Computed values

| crystal | symmetry | case | functional | calculated band gap [eV] | experimental value |
|---|---|---|---|---|---|
| CaB2GeO6 | No. 148 | - | HSE06 | 6.68 | - |
| InAlP2 | Pmn21 | - | HSE06 | 2.28 | In0.5Al0.5P (zincblende random alloy, F-43m): smallest direct gap 2.6 eV (film, low-temperature optical absorption) |
| In2Al4P3Sb3 | No. 156 | -1% biaxial strain in the (11-20) plane | B1WC | 0.37 | - |
| MgSnTe | F-43m | on the lattice of MgPtTe | v2-sregTM | 0.00 | - |
| diamond cubic silicon | - | - | LAK | 1.19 | band gap 1.1 eV (bulk) |
| BeHgPb2As4 | No. 121 | on the lattice of BeHgSn2As4 | LDA | 0.00 | - |
| InAl2P2Bi | P3m1 | on the lattice of InAl2P2Sb | HISS | 0.00 | - |
| La4Pt4Bi3Sb | No. 44 | - | HSE06 | 0.00 | - |
| GeVTe3 | No. 148 | - | HSE06 | 0.79 | - |
| ZrWN | No. 74 | - | PBEsol | 0.00 | - |
| ScZrIn | No. 63 | - | OFR2 | 0.00 | - |
| ScSbSe3 | No. 11 | -2% uniaxial strain along [100] | rVV10 | 0.68 | - |
| ScSbO4 | No. 65 | -0.8% uniaxial strain along [010] | HSE06 | 3.37 | - |
| Cs2KNaOI2 | No. 71 | +2.4% biaxial strain in the (001) plane | PBEsol | 1.52 | - |
| BeMg3S4 | P-43m | - | BEEF-vdW | 3.68 | - |
| B5N3PAs | No. 44 | at 4 GPa | GFN1-xTB (tight binding) | 1.78 | - |